DFT results

Within rSCAN, Co2PtSi6 (P-3m1) is found to have an electronic density of states near the Fermi level (within about 0.2 eV) of 0.237 states/eV per atom.
Within PET-OMAD-S (machine-learned potential), RbAu3Se2 (P-3m1) is found to have a lowest optical phonon frequency at Γ (imaginary shown as negative) of 36.43 cm^-1.
Nb2CuAl (Pmmm) (+1% (001) biaxial strain) was studied in PBEsol, where its atomic volume equals 16 Å^3/atom.
Within PW91, GeSi2 (Imm2) (+1.6% (001) biaxial strain) is found to have a lowest optical phonon frequency at Γ (imaginary shown as negative) of 103.8 cm^-1.
Within Stillinger-Weber (force field), ordered Cd0.5Zn0.5S (P3m1) (uniaxially strained by -2.4% along [0001]) is found to have a strain energy of 4.751 meV/atom and a uniaxial stress (tension positive) of -2.900 GPa.
eta2-AlCu (uniaxially strained by +4.5% along [001]) was studied in r2SCAN, where its a-axis lattice constant equals 12.12 Å, its b-axis lattice constant equals 4.016 Å, its c-axis length equals 7.163 Å, its density ρ equals 5.362 g/cm^3, its avg. NN distance rNN equals 2.462 Å and its shortest bond length from Al to its first coordination sphere equals 2.382 Å. Experiment gives unstrained AlCu (η, C2/m) a density of 5.31 g/cm³.
AlB3P4 (P-43m) (uniaxially strained by +1.5% along [111]) was studied in PBEsol (remark: without LO-TO splitting), where its highest phonon wavenumber at q = 0 (without LO–TO splitting) equals 695 cm^-1.
M'-YTaO4 (P2/c) was studied in PBE, where its atomic volume equals 13 Å^3/atom. Measurements on YTaO4 (P2/c) find a volume of 12.21 Å³/atom (diffraction).
LaP3O9 (C2221) was studied in PBEsol, where its calculated band gap equals 5.1 eV.
An ultrathin sheet of hafnium(IV) sulfide was studied in PBEsol, where its ionization potential equals 6.3 eV.
PtSiCSn (P3m1) (fixed GeSiCSn cell) was studied in rev-vdW-DF2, where its electronic density of states near the Fermi level (within about 0.2 eV) equals 0.321 states/eV per atom.
TiO2 (C2/c) was studied in GFN1-xTB (tight binding) (remark: doubtful: it relaxed to a cell whose proportions differ from the given one's by over 8%), where its atomic volume equals 14 Å^3/atom. As measured, TiO2 (P42/mnm) has a volume of 10.41 Å³/atom (diffraction).
PtNi3Al4 (P4/mmm) (+2.4% equibiaxial strain in (001), other strain components zero) was studied in MACE-MPA-0 (machine-learned potential), where its strain energy equals 15.36 meV/atom and its average of the two in-plane principal stresses (tension taken as positive) equals 7.548 GPa.
Within PBEsol, Ni3Au3Sn2 (Pm) is found to have an electronic density of states near the Fermi level (within about 0.2 eV) of 0.556 states/eV per atom.
Within PBE0@PBE, GaAl6BP8 (P-42m) is found to have a calculated Eg^dir of 2.725 eV.
An ultrathin sheet of TiMoTe4 was studied in PBE, where its work function Φ equals 4.8 eV.
RbNa2FeF5 (P4/mbm) was studied in PBE+U, where its atomic volume equals 16 Å^3/atom.
Mg7SSe6 (Imm2) was studied in PBE+D3(BJ), where its formation enthalpy equals -1.3 eV per atom.
Within PBE, perovskite-type Mn4C (-3% equibiaxial strain in (111), other strain components zero) (remark: doubtful) is found to have an avg. NN distance rNN of 1.996 Å, a shortest bond length from Mn to its first coordination sphere of 1.849 Å and a longest Mn–X distance (X = first-shell neighbor) of 2.641 Å.
Within LDA, Hf2CoNiSi2 (R3m) (uniaxially strained by -0.5% along [0001]) is found to have a magnetic moment per atom of 0.0 μB per atom.
ZnInAlO4 (Imma) (uniaxially strained by -4.5% along [010]) was studied in PBEsol, where its calculated band gap equals 2.2 eV.
Within PBE, Fe2O3 (R-3c) (+1.5% uniaxial strain along [1-100]) is found to have an a-axis lattice constant of 4.814 Å, a c-axis length of 13.28 Å, a density ρ of 6.050 g/cm^3, an avg. NN distance rNN of 1.892 Å, a shortest bond length from Fe to its first coordination sphere of 1.891 Å and a longest Fe–X distance (X = first-shell neighbor) of 1.966 Å. When unstrained Fe2O3 (hexagonal, R-3c) is measured, the density is 5.24 g/cm³. When unstrained Fe2O3 (α, R-3c) is measured, a = 5.035, c = 13.749 Å (298 K).
Within PET-OMat-S (machine-learned potential), Zn6SeS2Te3 (P31m) is found to have a formation enthalpy of -0.6 eV per atom.
In2GaP2As (P3m1) was studied in PBEsol, where its atomic volume equals 25 Å^3/atom.
Cs3TaO8 (I-42m) (-1.5% (110) biaxial strain) was studied in r2SCAN, where its a-axis lattice constant equals 7.444 Å, its c-axis length equals 8.165 Å, its density ρ equals 5.197 g/cm^3, its avg. NN distance rNN equals 1.910 Å, its shortest bond length from Ta to its first coordination sphere equals 2.008 Å and its longest Ta–X distance (X = first-shell neighbor) equals 2.067 Å. When unstrained Cs3TaO8 (I-42m) is measured, a = 7.394 Å (powder X-ray diffraction).
Within PBEsol, an ultrathin sheet of TiSeTe (fixed HfSeTe cell) (remark: doubtful) is found to have a work function Φ of 5.0 eV.
Rb3MnNiO4 (Cmcm) was studied in PBE+U, where its magnetic moment per atom equals 0.4 μB per atom.
SiO2 (P6222) was studied in MS2, where its calculated band gap equals 6.1 eV. As measured, SiO2 (quartz, P3121) has a band gap of 9.0 eV (approximate).
Within PBEsol0, zirconium(IV) selenide (P-3m1) is found to have a calculated Eg^dir of 2.251 eV. In experiments on ZrSe2 (P-3m1), the smallest direct gap is 1.61 eV.
Within PW91, CdZnSnO4 (Pmc21) (under 8 GPa) is found to have an electron effective mass m* of 0.15 mₑ.
Within PET-OMat-S (machine-learned potential), PdPb2 (I4/mcm) (+1.5% uniaxial strain along [001]) is found to have an atomic volume of 25 Å^3/atom. Experimentally, unstrained PdPb2 (I4/mcm) has a volume of 22.95 Å³/atom (diffraction).
zinc tin trioxide (R32) was studied in r2SCAN, where its lowest optical phonon frequency at Γ (imaginary shown as negative) equals 96.03 cm^-1.